Computed values

Ba₂MgS₂I₂ (I4/mmm, #139) was studied in PBEsol, where its bulk modulus equals 36 GPa.

Within PET-OMAD-S (machine-learned potential), ordered Ga₀.₆₂₅Al₀.₃₇₅Sb₀.₅As₀.₅ (Amm2, #38) is found to have a bulk modulus of 55 GPa.

Ga2AlBN4 (P-42m) was studied in PBEsol+D3, where its bulk modulus equals 239 GPa.

Within PET-OMat-S (machine-learned potential), Pt₅AlSi (P4/mmm, #123) is found to have a bulk modulus of 205 GPa.

Ba₂Pd₃Ga (Pmm2, #25) was studied in PBEsol, where its bulk modulus equals 57 GPa.

Within PBEsol, ordered Zr₀.₅Ti₀.₅Cl₂F (I4/mmm, #139) is found to have a bulk modulus of 57 GPa.

Within PET-OMAD-S (machine-learned potential), BaPdZn₂ (R3̄m, #166) is found to have a bulk modulus of 50 GPa.

V₃SnN (Pm3̄m, #221) was studied in PET-OMAD-S (machine-learned potential), where its bulk modulus equals 200 GPa.

Mn₂RuAl₃ (P4/mmm, #123) was studied in r2SCAN (remark: doubtful), where its bulk modulus equals 132 GPa.

Within GAM, RbNaSe (P4/nmm) is found to have a bulk modulus of 18 GPa.

Cu₂La₂Sb₂N (I4/mmm, #139) was studied in HSE06, where its bulk modulus equals 52 GPa.

WPd₃Cu₂ (P4/mmm, #123) was studied in EAM (force field) (remark: doubtful: it relaxed to a cell whose proportions differ from the given one's by over 8%), where its bulk modulus equals 156 GPa.

Ti₃ZnGa₃Ge₂ (P6̄2m, #189) was studied in PBEsol, where its bulk modulus equals 119 GPa.

Within PET-OMat-S (machine-learned potential), Li2CdI4 (I-42m) is found to have a bulk modulus of 8 GPa.

Na2RuO2Cl4 (I4/mmm) was studied in MACE-MPA-0 (machine-learned potential), where its bulk modulus equals 20 GPa.

Within PBEsol, ordered Ta₀.₅Nb₀.₅SiC₂ (P3m1, #156) is found to have a bulk modulus of 205 GPa.

SrAl2Te4 (P4/nbm) was studied in PBEsol, where its bulk modulus equals 28 GPa.

Within HSE06, SrMgHfPt₂ (I4̄m2, #119) is found to have a bulk modulus of 87 GPa.

Within PET-OMat-S (machine-learned potential), Sn2Si3Ge3 (Cm) is found to have a bulk modulus of 57 GPa.

Within r2SCAN, LaFeCoP₂ (I4̄m2, #119) is found to have a bulk modulus of 135 GPa.

Gd3C (Immm) was studied in PBEsol, where its bulk modulus equals 50 GPa.

Within HSE06, Y₂CuIn (Fm3̄m, #225) is found to have a bulk modulus of 65 GPa.

Within LDA, TiNbMo₂ (Fm3̄m, #225) is found to have a bulk modulus of 219 GPa.

Sc₂AuIn (P4/mmm, #123) was studied in SG4, where its bulk modulus equals 92 GPa.

Within PET-OMAD-S (machine-learned potential), NbVW₂ (F4̄3m, #216) is found to have a bulk modulus of 223 GPa.

YSc₂Pt₆Pd₃ (C2/m, #12) was studied in PET-OMat-S (machine-learned potential), where its bulk modulus equals 167 GPa.

Within LDA, Ba₂In₂O₅ (P4/mmm, #123) is found to have a bulk modulus of 115 GPa.

Within PBEsol, TaMo₃Ni₂ (Fmm2, #42) is found to have a bulk modulus of 263 GPa.

Experimentally, ZnO (Fm-3m) has a bulk modulus of 194 GPa (powder, 300 K, high-pressure X-ray diffraction). Within PBEsol, rock-salt ZnO is found to have a bulk modulus of 187 GPa.

MoNb₄CN₄ (P3m1, #156) was studied in MACE-MPA-0 (machine-learned potential), where its bulk modulus equals 364 GPa.

FeCo₅Al₃Si₃ (Imm2, #44) was studied in MACE-MPA-0 (machine-learned potential), where its bulk modulus equals 242 GPa.

Bi₅SbO₈S (P1, #1) was studied in r2SCAN, where its bulk modulus equals 23 GPa.